First-principles data

Within HSE06 hybrid DFT, cubic BaZrO3 (Pm-3m) is found to have a calculated Eg of 4.72 eV. Experimentally, BaZrO3 (Pm-3m) has a band gap of 5.0 eV (perovskite, powder, optical spectroscopy).
Nb4C3Al (P63/mmc) was studied in revPBE (remark: doubtful: it includes the strain energy of another functional's geometry), where its formation energy equals -0.63 eV per atom.
Within DFT (PBEsol), rhombohedral HfZrWMo3 intermetallic (R3m) ((0001) plane strained biaxially by +1.5%) is found to have an a-axis length of 5.387 angstrom, a c lattice constant of 12.91 angstrom, a theoretical density of 11.38 g/cm^3, a mean nearest-neighbour distance of 2.804 angstrom, a d_min(Hf–first shell) of 3.104 angstrom and a longest center-to-vertex distance in the Hf coordination polyhedron of 3.290 angstrom.
Within HSE06@PBE, monoclinic NaBiO2 (sodium bismuth oxide) (C2/m) is found to have a calculated minimum vertical band gap of 2.589 eV.